Calculated properties

1. orthorhombic tungsten diphosphide: PET-MAD-S 1.6 (machine-learned potential) mean atomic volume 14.8 Å3/atom [experiment: volume = 14.64 Å³/atom (diffraction)]
2. Cu3AgI4 (space group P-43m): GFN1-xTB (tight binding) mean atomic volume 31.1 Å3/atom
3. TeSe2 (space group C2): PET-OMat-S+D3(BJ) (machine-learned potential) mean atomic volume 26.9 Å3/atom
4. CsSeO4 (space group I4_1/amd): DFT (PBEsol) mean atomic volume 19.9 Å3/atom